First-principles data

Ni2Fe3 (space group C2/m) by PBEsol → density of states N(E) averaged over approximately E_F ± 0.2 eV 1.093 states/eV per atom, spin polarization near the Fermi level -46.16 %, highest spin moment of any atom 2.507 Bohr magnetons; vs expt.: Fe0.6Ni0.4 (alloy, Fm-3m): ordered moment = 2.44 μB (polycrystal, for Fe, 298 K, disordered, neutron scattering)
GaIn (space group Aem2) by revPBE → density of states N(E) averaged over approximately E_F ± 0.2 eV 0.267 states/eV per atom
FeNaAs (space group P4/nmm), -2% uniaxial strain parallel to [001] by revPBE (remark: doubtful) → density of states N(E) averaged over approximately E_F ± 0.2 eV 0.502 states/eV per atom
Cu by rSCAN → density of states N(E) averaged over approximately E_F ± 0.2 eV 0.284 states/eV per atom, Fermi velocity averaged over the Fermi surface 11.66 10⁵ m/s
Al2Ta3Sc3N2 (space group Amm2) by PBEsol → density of states N(E) averaged over approximately E_F ± 0.2 eV 0.556 states/eV per atom
cubic double perovskite MoFeBa2O6, P = 6 GPa by LAK → density of states N(E) averaged over approximately E_F ± 0.2 eV 0.185 states/eV per atom, spin polarization near the Fermi level -100 %, highest spin moment of any atom 3.954 Bohr magnetons; vs expt.: MoFeBa2O6 (Fm-3m): ordered moment = 4.1 μB (for Fe, give or take 0.1, at 10 K, by neutron diffraction, on a powder)
WNbS2Se2, two-dimensional crystal, +1.5% equibiaxial in-plane strain by PBEsol → density of states N(E) averaged over approximately E_F ± 0.2 eV 0.489 states/eV per atom, energy difference ΔE with respect to the unstrained lattice 5.913 meV per atom, average in-plane stress (tensile positive) 2.134 N/m
Fe3Mn (space group P4/mmm) by rSCAN → density of states N(E) averaged over approximately E_F ± 0.2 eV 0.636 states/eV per atom, Fermi velocity averaged over the Fermi surface 3.450 10⁵ m/s, spin polarization near the Fermi level 37.71 %, highest spin moment of any atom 2.473 Bohr magnetons